Simulation summary

| compound | symmetry | system | theory | remark | result | experiment |
|---|---|---|---|---|---|---|
| ZrTiCu2 | No. 99 | - | DFT (r2SCAN) | - | density of states N(E) averaged over approximately E_F ± 0.4 eV 0.734 states/eV per atom; near-E_F spin polarization 5.33 %; largest local magnetic moment (spin contribution) 1.014 μB | - |
| LiCrS2 | No. 12 | +0.8% equibiaxial strain in (001) | DFT (PBEsol) | - | largest local magnetic moment (spin contribution) 2.674 μB; strain energy 0.859 meV atom⁻¹; average in-plane normal stress (+ tensile, − compressive) 1.295 GPa | unstrained LiCrS2 (P-3m1): ordered moment = 2.26 μB (for Cr, powder neutron diffraction) |
| SnGe2SiO8 | Pmmm | -1% uniaxial strain along [010] | rigid-ion Morse (force field) | - | volume per atom 9.7 Å³ per atom | - |
| InTe | - | 2D slab, cell parameters taken from InSe | DFT (PBE) | - | lowest optical phonon frequency at Γ (imaginary shown as negative) 28.29 cm⁻¹ | - |
| Au4AgPdSn2 | No. 160 | - | DFT (PBEsol) | - | density of states N(E) averaged over approximately E_F ± 0.2 eV 0.304 states/eV per atom | - |
| PbF4 | - | 2D slab | DFT (PBE) | - | E_vac − E_VBM 10.51 eV | - |
| AgBiO2 | R-3m | - | DFT (LDA) | - | formation energy from the elements -0.94 eV/atom | - |
| BaCaFeNbO6 | No. 216 | - | AM05 | not the ground state | largest local magnetic moment (spin contribution) 3.905 μB | - |
| MnSnO3 | No. 161 | at 2.5 GPa | DFT (PBE) | - | magnetic moment per atom 1.00 Bohr magnetons per atom | - |
| zinc-blende GaSb | F-43m | -2.4% uniaxial strain along [001] | DFT (LDA) | doubtful: the gap is so narrow that the bands may be crossed or inverted | computed electronic band gap 0.04 eV | unstrained GaSb (sphalerite, F-43m): band gap = 0.72 eV (at Γ) |
| MoNbN2 | No. 123 | - | DFT (PBEsol) | - | lowest optical phonon frequency at Γ (imaginary shown as negative) -347.1 cm⁻¹ | - |
| fcc Ir | Fm-3m | at 10 GPa | GFN1-xTB (tight binding) | - | volume per atom 14.6 Å³ per atom | Ir (Fm-3m) at ambient pressure: volume = 14.15 Å³/atom (diffraction) |
| VNbC2 | No. 123 | - | PET-MAD-S 1.6 (machine-learned potential) | - | incompressibility 253 GPa | - |
| rocksalt ScSe | No. 225 | +2.4% strain applied along the [111] axis | DFT (PBEsol) | - | density of states N(E) averaged over approximately E_F ± 0.2 eV 0.589 states/eV per atom; mean Fermi velocity ⟨v_F⟩ 6.599 10⁵ m/s; strain energy 2.419 meV atom⁻¹; σ_uniaxial (tensile > 0) 1.616 GPa | - |
| NiAgCu2 | No. 119 | +1.2% strain applied along the [110] axis | DFT (PBEsol) | - | volume per atom 12.4 Å³ per atom | - |
| CaLaAlO4 | No. 107 | - | DFT (PBEsol) | - | conduction-band effective mass 0.63 m₀ | - |